DFT results

* CsCl-type RuPu (#221): r²SCAN cell volume per atom 19.6 Å^3/atom [observed: volume = 19.03 Å³/atom (diffraction)]
* SnCu2Ba (#166), Sn-119 Moessbauer spectrometry: r²SCAN Sn Mössbauer isomer shift with respect to CaSnO3 or SnO2 1.53 mm/s, Mössbauer quadrupole splitting of tin -0.04 mm/s, principal EFG component Vzz at the Sn site 0.50 ×10²¹ V/m², quadrupole asymmetry parameter for tin 0.00
* alpha-Fe2O3 (R-3c): r2SCAN+U bulk elastic modulus 215 GPa [observed: bulk modulus = 219 GPa (corundum type, single crystal, 300 K, single-crystal X-ray diffraction)]
* Fe4O5 (#63): HSE06 max. abs. magnetic moment per Fe atom (within atomic spheres) 4.00 μB
* Y2ScCu4Ge2Si2 (Immm): r²SCAN real part ε1 of the complex permittivity for 633 nm light 6.2, imaginary part of the dielectric function at 633 nm 21
* Pd4Ca2Sb3 (#64): r²SCAN Fermi-level density of states g(EF) in the presence of SOC 0.32 per eV per atom
* CdBi4S7 (#8): r2SCAN shifted to the HSE06 gap + SOC n(0) 3.60, clamped-ion dielectric permittivity ε(∞) 12.9, refractive index at 589 nm 4.40, optical anisotropy Δn in the long-wavelength limit 0.469, refractive-index anisotropy at 589 nm 0.528, direct absorption onset at α = 1 μm⁻¹ 1.05 eV
* Ag2SF (#74): r²SCAN abs. cross section per particle volume (small sphere in water, 400–700 nm) 25 μm²/μm³, abs. cross section per particle volume (small sphere in water, 700–1350 nm) 14 μm²/μm³
* Al11CoLa (#12): r²SCAN heat of formation -0.22 eV atom⁻¹
* AlPtSc2S (#129): r²SCAN DOS at the Fermi level 0.54 per eV per atom
* La3Ca2Sb3O14 (#166): r²SCAN energy separation ΔE to the next valence band 0.00 eV
* Ir2Ni5Co (#55): r²SCAN shortest Co–Ir bond length 2.52 Å, NN Ni–Ni separation 2.52 Å